Calculated properties

MgPd<sub>4</sub>Zr<sub>3</sub> [I4/mmm]
functional: r2SCAN meta-GGA
net spin moment: 0.0 μ_B/atom

Ba<sub>3</sub>Ga<sub>3</sub>Si [Imm2]
functional: r2SCAN meta-GGA
logarithmic volume derivative of the magnetic moment: -1.42
bulk modulus B: 29.5 GPa

BaGd<sub>2</sub>O<sub>5</sub>Pd [P4/mbm]
functional: HSE06 hybrid DFT
theoretical minimum vertical gap between the valence and conduction bands: 4.08 eV

C7H6Cl4N2O2 [Cc]
functional: r2SCAN+rVV10
minimum hydrogen–nitrogen bond distance d<sub>min</sub>: 1.02 Å
minimum carbon–hydrogen bond distance d<sub>min</sub>: 1.08 Å
minimum carbon–oxygen bond distance d<sub>min</sub>: 1.23 Å
minimum carbon–nitrogen bond distance d<sub>min</sub>: 1.33 Å
shortest C–C bond length: 1.37 Å
minimum carbon–chlorine bond distance d<sub>min</sub>: 1.72 Å

MgSrZn<sub>2</sub> [Pnma]
functional: r2SCAN meta-GGA
strontium electric field gradient (V<sub>zz</sub>): -0.78 ×10²¹ V/m²
(V<sub>xx</sub> − V<sub>yy</sub>)/V<sub>zz</sub> at the Sr site: 0.87
modulus of the strontium nuclear quadrupole coupling e²Qq/h: 5.72 MHz
highest NQR transition frequency for Sr: 0.892 MHz
magnesium electric field gradient (V<sub>zz</sub>): 0.96 ×10²¹ V/m²
(V<sub>xx</sub> − V<sub>yy</sub>)/V<sub>zz</sub> at the Mg site: 0.64

C<sub>8</sub>H<sub>12</sub>N<sub>2</sub>O<sub>8</sub>Zn [P2<sub>1</sub>/c]
functional: r2SCAN+rVV10
splitting of the top two valence bands: 0.00 eV

Ir<sub>3</sub>Sc [I4/mmm]
functional: r2SCAN meta-GGA
dip position in the reflection spectrum: 410 nm
reflectance R(λ<sub>dip</sub>): 51 %

chlorapatite (Ca<sub>5</sub>ClO<sub>12</sub>P<sub>3</sub>) [P6<sub>3</sub>/m]
functional: r2SCAN shifted to the HSE06 gap
energy at which direct absorption first reaches 1 per micrometre: 7.75 eV
theoretical excess of the optical onset over the energy gap: 0.59 eV
energy at which direct absorption first reaches 10 per micrometre: 8.28 eV
linear absorption coefficient (direct transitions, 589 nm): 0.00 per μm
ideal solar cell efficiency η (thickness L = 0.5 μm, direct absorption): 0.0 %

FFeO<sub>3</sub>Se [P2<sub>1</sub>/c]
functional: r2SCAN+U
second-order elastic constant C<sub>11</sub>: 85.3 GPa
second-order elastic constant C<sub>12</sub>: 38.7 GPa
second-order elastic constant C<sub>13</sub>: 49.5 GPa
second-order elastic constant C<sub>22</sub>: 96.2 GPa
second-order elastic constant C<sub>23</sub>: 63.6 GPa
second-order elastic constant C<sub>33</sub>: 209 GPa

Zr6PtSe2 [P-62m]
functional: r2SCAN meta-GGA
imaginary part of the interband dielectric function at 3 eV: 14
imaginary part of the interband dielectric function at 5 eV: 8.7

Rh<sub>2</sub>SnY<sub>5</sub> [I4/mcm]
functional: r2SCAN meta-GGA
rhodium electric field gradient (V<sub>zz</sub>): -5.86 ×10²¹ V/m²
(V<sub>xx</sub> − V<sub>yy</sub>)/V<sub>zz</sub> at the Rh site: 0.23
tin electric field gradient (V<sub>zz</sub>): -2.53 ×10²¹ V/m²
(V<sub>xx</sub> − V<sub>yy</sub>)/V<sub>zz</sub> at the Sn site: 0.00

AsCuSe [Pnma]
functional: r2SCAN meta-GGA
n(Cu 3d) per atom summed over filled states: 9.7
band center ε_3d − E<sub>F</sub> of occupied Cu states: -2.77 eV
n(As 4s) per atom summed over filled states: 1.7
band center ε_4s − E<sub>F</sub> of occupied As states: -11.82 eV
n(As 4p) per atom summed over filled states: 3.2
n(Se 4p) per atom summed over filled states: 4.6

BeNa<sub>2</sub>O<sub>4</sub>Si [P2<sub>1</sub>/c]
functional: r2SCAN meta-GGA
effective electron mass at 14° to the [10−1] direction: 0.50 m₀
m<sub>e</sub>* perpendicular to that axis: 0.49 m₀

Hf<sub>2</sub>Ni<sub>3</sub>Rh<sub>3</sub> [Pmmm]
functional: r2SCAN meta-GGA
average Hf Bader charge: 1.70 e
average Ni Bader charge: -0.33 e
average Rh Bader charge: -0.81 e

calcium-intercalated graphite (C<sub>6</sub>Ca)
functional: r2SCAN meta-GGA
bulk modulus: 170 GPa
expt.: bulk modulus = 119 GPa (rhombohedral, 300 K, synchrotron x-ray diffraction in diamond-anvil cell)

Ag<sub>4</sub>I<sub>2</sub>O<sub>4</sub>Se [Pna2<sub>1</sub>]
functional: r2SCAN meta-GGA
average volume per atom: 20 Å³ per atom
expt.: volume = 19.81 Å³/atom (diffraction)

AgPd<sub>4</sub>Pt<sub>4</sub> [I4/mmm]
functional: r2SCAN meta-GGA
imaginary part of the interband dielectric function at 0.5 eV: 143
imaginary part of the interband dielectric function at 0.75 eV: 80
imaginary part of the interband dielectric function at 1 eV: 52
imaginary part of the interband dielectric function at 1.25 eV: 39
imaginary part of the interband dielectric function at 1.5 eV: 28
imaginary part of the interband dielectric function at 2 eV: 18

CrPd<sub>6</sub>Zn<sub>5</sub> [Cmmm]
functional: r2SCAN meta-GGA
highest spin moment in any atom-centred sphere: 3.53 μ_B

NiSe<sub>4</sub>V [P2/m]
functional: r2SCAN+rVV10
nickel electric field gradient (V<sub>zz</sub>): -1.93 ×10²¹ V/m²
(V<sub>xx</sub> − V<sub>yy</sub>)/V<sub>zz</sub> at the Ni site: 0.52
modulus of the nickel nuclear quadrupole coupling e²Qq/h: 7.56 MHz
highest NQR transition frequency for Ni: 3.95 MHz
vanadium electric field gradient (V<sub>zz</sub>): 3.96 ×10²¹ V/m²
(V<sub>xx</sub> − V<sub>yy</sub>)/V<sub>zz</sub> at the V site: 0.39

Rb<sub>2</sub>CuCl<sub>4</sub>·2H<sub>2</sub>O [P4<sub>2</sub>/mnm]
functional: r2SCAN+U
Curie transition temperature: 1.8 K
T<sub>MF</sub>: 2.3 K
Curie-Weiss temperature θ<sub>CW</sub>: 2.3 K
width of the magnon spectrum: 2.2 meV
spin-wave exchange stiffness D: 9.0 meV Å²
micromagnetic exchange stiffness: 0.02 pJ/m
expt.: Curie temperature = 1.02 K (single crystal, magnetic susceptibility)

C<sub>19</sub>H<sub>15</sub>FO<sub>2</sub> [P-1]
functional: HSE06 hybrid DFT
theoretical minimum vertical gap between the valence and conduction bands: 3.56 eV
theoretical band gap in the presence of spin-orbit coupling: 3.56 eV

AlLa<sub>2</sub>Pt<sub>2</sub> [C2/c]
functional: r2SCAN meta-GGA
minimum platinum–aluminum bond distance d<sub>min</sub>: 2.64 Å
minimum lanthanum–platinum bond distance d<sub>min</sub>: 3.07 Å

RaMn2As2 [I4/mmm]
functional: r2SCAN+rVV10 shifted to the HSE06 gap
refractive index perpendicular to the c axis at 589 nm: 3.72
c-axis refractive index at 589 nm: 4.00

IrNi<sub>2</sub>Ta [Cmcm]
functional: r2SCAN meta-GGA
ΔH<sub>f</sub>: -0.5 eV per atom

AgAlO<sub>4</sub>Si [R3c]
functional: r2SCAN meta-GGA
splitting of the top two valence bands: 0.00 eV

FePa<sub>2</sub>Th [Cmcm]
functional: r2SCAN meta-GGA
average volume per atom: 23 Å³ per atom

PdPtS<sub>2</sub> [Pmmm]
functional: r2SCAN meta-GGA
hydrostatic pressure coefficient of the energy gap: 12.6 meV/GPa
theoretical volume deformation potential of the band gap a<sub>V</sub>: -1.47 eV
bulk modulus B: 117 GPa

AsLa<sub>4</sub>STe<sub>2</sub> [P2/m]
functional: r2SCAN+rVV10
n(La 5d) per atom summed over filled states: 2.1
n(La 4f) per atom summed over filled states: 0.2
band center ε_4f − E<sub>F</sub> of occupied La states: -2.26 eV
n(As 4s) per atom summed over filled states: 1.4
band center ε_4s − E<sub>F</sub> of occupied As states: -10.65 eV
n(As 4p) per atom summed over filled states: 3.7

C<sub>3</sub>H<sub>10</sub>HgI<sub>3</sub>N [P2<sub>1</sub>/c]
functional: r2SCAN+rVV10
n(N 2p) per atom summed over filled states: 2.9
centroid of the occupied N 2p PDOS (E<sub>VBM</sub> = 0): -7.28 eV
n(H 1s) per atom summed over filled states: 0.6
centroid of the occupied H 1s PDOS (E<sub>VBM</sub> = 0): -5.68 eV
n(Hg 5d) per atom summed over filled states: 10
centroid of the occupied Hg 5d PDOS (E<sub>VBM</sub> = 0): -5.80 eV

SrLaNiRuO6 [Pc]
functional: r2SCAN+U
hydrostatic pressure coefficient of the energy gap: -5.2 meV/GPa
theoretical volume deformation potential of the band gap a<sub>V</sub>: 0.83 eV
theoretical derivative of the smallest direct gap with respect to ln V: 0.43 eV
logarithmic volume derivative of the magnetic moment: 0.13
bulk modulus B: 160 GPa

Mg3Rh3Zn2B [P-62m]
functional: r2SCAN meta-GGA
zinc electric field gradient (V<sub>zz</sub>): 9.36 ×10²¹ V/m²
(V<sub>xx</sub> − V<sub>yy</sub>)/V<sub>zz</sub> at the Zn site: 0.00
modulus of the zinc nuclear quadrupole coupling e²Qq/h: 27.6 MHz
highest NQR transition frequency for Zn: 8.29 MHz
boron electric field gradient (V<sub>zz</sub>): -0.14 ×10²¹ V/m²
(V<sub>xx</sub> − V<sub>yy</sub>)/V<sub>zz</sub> at the B site: 0.00

Mg3MoH6 [R-3]
functional: HSE06 hybrid DFT
theoretical minimum vertical gap between the valence and conduction bands: 1.92 eV
theoretical band gap in the presence of spin-orbit coupling: 1.77 eV